Calculated properties

Crystal  Symmetry  Case  measured  Method  Remark  Result
InSbNi2O6  #146  (0001) plane strained biaxially by -2%  unstrained InSbNi2O6 (trigonal corundum-related Ni3TeO6 type, R3): ordered moment 1.89 μB (for Ni, 1.7 K, neutron powder diffraction)  r2SCAN  -  maximum spin magnetic moment on a single atom 1.590 Bohr magnetons
Sb2S3  -  sheet, -0.5% biaxial strain in its plane  -  HSE06  -  VBM depth below vacuum 6.0 eV
Al4Se3S  P3m1  -  -  revPBE+D3(BJ)  -  me* 0.69 m0
Mg2ZnCl6  C2/m  -  -  PBE+D3(BJ)  -  cell parameter a 6.221 Å; b 10.78 Å; c lattice constant 6.203 Å; mass per unit volume 2.768 g/cm3; nearest-neighbor distance averaged over all atoms 2.480 Å; conventional unit cell angle β 109.5 °
fluorite-type PtGa2  #225  -  volume 17.21 Å³/atom (diffraction)  MACE-MPA-0 (machine-learned potential)  -  average volume per atom 18 A^3/atom
YIn2N3  #164  -  -  PBE  -  computed smallest direct gap 0.790 eV
ordered Cd0.4Mg0.6Se0.4Te0.6  #8  -  -  revPBE  -  me* 0.15 m0
delafossite AgAlO2  #166  -3.6% axial strain along [0001] at fixed cross-section  -  HSE06@PBE  -  computed smallest direct gap 4.033 eV
In2NSb  #160  -1.5% uniaxial deformation along [11-20]  -  PBEsol  doubtful  Fermi-surface average of vF 5.271 10⁵ m/s
NiZnTe2  R3m  -  -  LDA  -  Fermi-surface average of vF 5.138 10⁵ m/s
TiMoCo4  F-43m  -  -  LDA  -  DOS near EF (about ±0.2 eV) 1.672 states/eV per atom
HfCoGa5  #123  -  -  r2SCAN  -  DOS near EF (about ±0.2 eV) 0.338 states/eV per atom
Li2PtPdZn4  #166  -  -  MACE-MPA-0 (machine-learned potential)  -  bulk modulus B 90 GPa
Sr2CuB2O6  R-3m  at 12 GPa  Sr2CuB2O6 (P21/c) at ambient pressure: volume 12.26 Å³/atom (diffraction)  PBE  -  average volume per atom 11 A^3/atom
ZrSe2  #29  -  ZrSe2 (P-3m1): band gap 1.2 eV  GFN1-xTB (tight binding)  -  computed VBM–CBM gap 0.4 eV
VMo2S6  -  sheet, lattice parameters set to VSn2S6 values  -  PBEsol  -  vacuum work function 5.9 eV
H4ScNF4  #140  at a pressure of 4 GPa  -  LDA  -  computed smallest direct gap 6.054 eV
W2MoSi6  #21  (100) plane strained biaxially by +1.5%  -  PBEsol  -  cell parameter a 4.543 Å; b 8.052 Å; c lattice constant 6.692 Å; mass per unit volume 8.576 g/cm3; nearest-neighbor distance averaged over all atoms 2.583 Å; d_min(Mo–first shell) 2.590 Å
Ga2AlNAs2  I-4m2  -  -  PBEsol  -  formation energy per atom -0.2 eV per atom
PbSiAs2  #160  -  -  PBE+D3(BJ)  -  average volume per atom 28 A^3/atom
YMnGe2O7  #67  -  -  PBE+U  -  magnetic moment 0.0 μB/atom
MoGeSi  #63  (010) plane strained biaxially by +1%  -  PBE  -  average volume per atom 15 A^3/atom
ordered Ga0.5Al0.5N  #160  -  -  PBE  -  computed smallest direct gap 0.735 eV
ordered Ge0.75Si0.25  #156  -  -  PET-MAD-S 1.6 (machine-learned potential)  -  average volume per atom 22 A^3/atom